| Formula | Symmetry | System | experiment | Method | Remark | Result |
|---|---|---|---|---|---|---|
| Ti$_{7}$Ge | Pm$\bar{3}$ | - | - | DFT-LDA | doubtful: it includes the strain energy of another functional's geometry | enthalpy of formation -0.20 eV/atom |
| MoInZn2 | P4/mmm | - | - | GGA-PBEsol | - | V/N 16.8 Å3/atom |
| Nb6Mn4CoPd | I4/mmm | - | - | GGA-PBEsol | - | v$_{t}$ (polycrystal) 2.765 km s⁻¹; Debye temperature from elastic constants 381.4 K |
| AuKSi$_{2}$ | P4/mmm | - | - | GGA-PBEsol | - | V/N 40.8 Å3/atom |
| SnY$_{2}$La$_{4}$SiC$_{2}$ | I4/mmm | - | - | HISS | - | v$_{t}$ (polycrystal) 3.070 km s⁻¹; Debye temperature from elastic constants 340.4 K |
| In4GeBi2S | I-42m | on the lattice of In4GeSb2S | - | r²SCAN | without LO-TO splitting | top zone-centre optical mode 219 cm⁻¹ |
| Ag3CuIn2 | Pm | +2.25% shear strain between [001] and [010] | - | HISS | - | calculated energy gap 0.00 eV |
| CsKH2S2 | Pm | +1% biaxial strain in the (100) plane | - | r²SCAN | doubtful: two programs disagree under PBEsol | cell length a 4.486 Å |
| trigonal silver(I) dicyanamide | - | - | AgC2N3 (Pnma): volume = 14.53 Å³/atom (diffraction) | TM | - | V/N 13.0 Å3/atom |
| Mn3Sn | Fm-3m | - | - | HSE | not the ground state | lowest ω$_{opt}$(Γ) (< 0 if imaginary) 135.6 cm⁻¹ |
| D022 InPd$_{3}$ | - | - | - | PET-OMAD-S (machine-learned potential) | - | V/N 15.6 Å3/atom |
| Ir$_{6}$ZrHf$_{2}$Sc$_{3}$ | C2/m | - | - | r²SCAN | - | density 14.08 g/cc; average nearest-neighbor distance 2.806 Å; cell length a 8.836 Å; lattice parameter b 6.989 Å; lattice parameter c 6.990 Å; cell angle beta (conventional cell) 108.4 degrees |
| GaIn$_{3}$P$_{3}$Sb | Cm | - | - | MACE-MPA-0 (machine-learned potential) | - | V/N 27.2 Å3/atom |
| Nb$_{2}$Pd$_{3}$O$_{8}$ | P$\bar{1}$ | - | - | GGA-PBEsol | - | V/N 13.3 Å3/atom |
| Al$_{3}$Pd$_{2}$PtZr$_{3}$ | P$\bar{6}$2m | - | - | DFT-LDA | - | N(E) within ~0.2 eV of E$_{F}$ 0.725 states/eV per atom |
| In$_{4}$ZnCdO$_{8}$ | R3m | -0.8% (0001) biaxial strain | - | HSE | - | V/N 13.1 Å3/atom |
| LiBa2AgBr6 | R3 | - | - | mBEEF | doubtful: it includes the strain energy of another functional's geometry | enthalpy of formation -1.97 eV/atom |
| Ga$_{7}$As$_{6}$Sb | R3m | - | - | HSE | - | calculated lowest direct band-gap energy E$_{dir}$ 0.477 eV |
| NbW5V2 | I4/mmm | - | - | r2SCAN+SOC | - | N(E) within ~0.2 eV of E$_{F}$ 0.526 states/eV per atom |
| BiZn$_{3}$I$_{3}$ | Pm | - | - | DFT-LDA | - | enthalpy of formation -0.47 eV/atom |
| InCu$_{3}$ | Pm$\bar{3}$m | lattice parameters set to Ag$_{3}$In values | - | r²SCAN | - | lowest ω$_{opt}$(Γ) (< 0 if imaginary) -58.08 cm⁻¹ |
| SnPdBaSi$_{2}$ | I4mm | - | - | HSE | - | N(E) within ~0.2 eV of E$_{F}$ 0.309 states/eV per atom |
| Fe3Cu4Ga | P4/mmm | - | - | r²SCAN | - | density 8.477 g/cc; average nearest-neighbor distance 2.541 Å; cell length a 3.593 Å; lattice parameter c 7.456 Å; mean Cu-site bond distance (CN = 14) 2.719 Å |
| La$_{3}$K$_{3}$S$_{3}$TeSe$_{2}$ | Cm | - | - | DFT-LDA | doubtful | conduction-band effective mass 0.56 m₀ |